Computed values

- orthorhombic Ti3Ta5Ir8Cu3Si8 (021) surface [Amm2]: r2SCAN (remark: may be polar) surface energy per unit area 2.05 J/m²
- 1T-zirconium(IV) selenide [P-3m1]: optB86b-vdW net magnetization 0.00 μB per atom
- V2O5 [Ama2]: HSE06 theoretical Eg 2.65 eV; vs measured: V2O5 (orthorhombic, Pmmn): optical gap 2.2 eV (single crystal, optical absorption edge)
- Zn2InAl3Se8 [P1]: r2SCAN+rVV10 crystallographic density Dx 4.62 g/cm^3, energy relative to competing phases 9 meV atom⁻¹, cohesion energy 3.68 eV atom⁻¹
- tetragonal BaTiN2 [P4/nmm]: r2SCAN crystallographic density Dx 5.55 g/cm^3, energy relative to competing phases -117 meV atom⁻¹, cohesion energy 5.60 eV atom⁻¹
- monoclinic CaLaAgHgO4 [P2/m]: r2SCAN net magnetization 0.00 μB per atom
- Rh2GeSi [Pmc21]: r2SCAN E_f -0.68 eV atom⁻¹
- monoclinic ordered WTe0.5Se1.5 [Pm]: r2SCAN+rVV10 E_f -0.45 eV atom⁻¹
- Ca12Ga8Al3Si12AsN36 [P1]: HSE06 theoretical Eg 3.56 eV
- orthorhombic CaNiSi2 (110) surface [Cmcm], no spin: r2SCAN work function 3.03 eV
- orthorhombic Ba3Zr2S7 [Pnma]: HSE06 theoretical smallest direct gap 1.58 eV; vs measured: Ba3Zr2S7 (P42/mnm): band gap 1.28 eV (single crystal, 295 K, photoluminescence peak)
- orthorhombic KNaCa2Gd4Al2Ti2O16 [Cmm2]: r2SCAN compression modulus 118 GPa